Crystal	Symmetry	System	Functional	Remark	Result	expt.
CuTlSe$_{2}$	I$\bar{4}$2d, no. 122	-	PET-MAD-S 1.6+D3(BJ) (machine-learned potential)	-	cell volume per atom 25.2 A^3/atom	volume 24.81 Å³/atom (diffraction)
MgCd2ZnO4	Amm2	-3.6% biaxial strain in the (001) plane, other dimensions held	MACE-MPA-0 (machine-learned potential)	-	E$_{strain}$ 26.82 meV/atom; average in-plane stress (σ$_{xx}$ + σ$_{yy}$)/2 (tensile > 0) -8.891 GPa	-
TiSi$_{2}$O$_{6}$	C2, no. 5	-	r²SCAN	doubtful	electron effective mass 6.53 m_0	-
CoPt2Cu	P2/m	-	EAM (force field)	-	wavenumber of the lowest-lying optical phonon at the Brillouin zone centre (negative if imaginary) 71.71 cm⁻¹	-
Mg$_{2}$CdSn$_{5}$Se$_{8}$	Pm, no. 6	under biaxial strain of +2.4% in the (001) plane	rev-vdW-DF2	-	theoretical lowest direct bandgap 0.801 eV	-
ScInAlN3	P4mm	-	r²SCAN	doubtful: so small a gap may close between the k-points	theoretical electronic band gap 0.09 eV	-
SrCaHfZrO$_{6}$	F$\bar{4}$3m, no. 216	under an applied pressure of 3 GPa	r²SCAN+rVV10	doubtful	harmonic mean of the directional hole effective masses 1.246 m_0	-
ordered AlP$_{0.5}$As$_{0.5}$	P$\bar{4}$m2, no. 115	-	HSE06@PBE	-	theoretical electronic band gap 2.13 eV	-